TlHCl (space group I4/mmm, no. 139)
functional: DD-r²SCANH
calculated band gap: 5.7 eV

ZrHf3N3 (space group R3m, no. 160)
functional: SevenNet-0 (machine-learned potential)
energy of formation: -1.5 eV per atom

Cu4SrP2 (space group R-3m, no. 166)
functional: DFT-LDA
energy of formation: -0.4 eV per atom

AgMgSr (space group P4/nmm, no. 129)
functional: vdW-DF3-opt2
density of states within about 0.2 eV of the Fermi level: 0.659 states/eV per atom

Cd2HgZn3Se6 (space group P3m1)
functional: HSE06 hybrid DFT
calculated band gap: 1.2 eV

SnGe (space group Pmma)
functional: PET-OMat-S (machine-learned potential)
volume: 30 Å³ per atom

WTiNbSi6 (space group P2, no. 3)
functional: DFT (PBEsol)
elastic Debye temperature: 657.0 K

chalcopyrite TlAgSe2 (space group I-42d, no. 122)
functional: PET-OMAD-S (machine-learned potential)
volume: 28 Å³ per atom
experiment: TlAgSe2 (P-31m): volume = 28.01 Å³/atom (diffraction)

HfZr3C4 (space group Cmmm)
functional: r²SCAN-L
energy of formation: -1.0 eV per atom

beryllium sulfide (space group P42/mnm, no. 136), +1% uniaxial strain along [001]
functional: TASK
calculated smallest direct gap: 5.181 eV

In2FeMn (space group P4/mmm, no. 123)
functional: HISS
remark: doubtful: it relaxed to a cell whose proportions differ from the given one's by over 8%
volume: 19 Å³ per atom

LiNa2Sb (space group Fm-3m, no. 225)
functional: r²SCAN+D4
remark: doubtful: it includes the strain energy of another functional's geometry
energy of mixing from Li3Sb and Na3Sb in the Fm-3m structure: 106.5 meV/atom

Al2Mg2S2Se3 (space group P-3m1, no. 164)
functional: DD-RSH-CAM
calculated smallest direct gap: 3.029 eV

Ba2AgAuAsP (space group Cm)
functional: PET-OMat-S (machine-learned potential)
volume: 27 Å³ per atom

InGeS3 (space group C2/m, no. 12), -1% biaxial strain in the (001) plane
functional: HISS
calculated band gap: 2.0 eV

double perovskite La2MgGeO6
functional: RPA@r²SCAN
energy of formation: -3.1 eV per atom

CuKO (space group I4/mmm, no. 139)
functional: DFT (PBEsol)
volume: 19 Å³ per atom
experiment: volume = 19.82 Å³/atom (diffraction)

PtCo3Si8 (space group Pm-3m, no. 221)
functional: DFT (PBEsol)
density of states within about 0.4 eV of the Fermi level: 0.316 states/eV per atom
highest zone-centre vibration of the computed cell: 456.0 cm⁻¹

Hg2Mg2STe3 (space group Pmm2, no. 25)
functional: PBEsol0+SOC
calculated band gap: 1.6 eV

Au2Ag4NaRbS4 (space group C2/m, no. 12)
functional: mTASK
hole mass (harmonic mean over directions): 0.673 m_e

SnHgF6 (space group R-3, no. 148)
functional: SCAN+rVV10
calculated smallest direct gap: 2.978 eV

InKS2 (space group I-4m2, no. 119)
functional: mBJ
mean electron mass: 0.38 electron masses

MnZr3O (space group Pm-3m, no. 221), -2% uniaxial strain along [110]
functional: PBEsol+U
density of states within about 0.2 eV of the Fermi level: 0.949 states/eV per atom
spin polarisation near the Fermi level: -32.18 %
largest spin moment on one atom: 4.279 μB

Zr3Sb (space group Pmmn, no. 59)
functional: DFT (PBEsol)
energy of formation: -0.4 eV per atom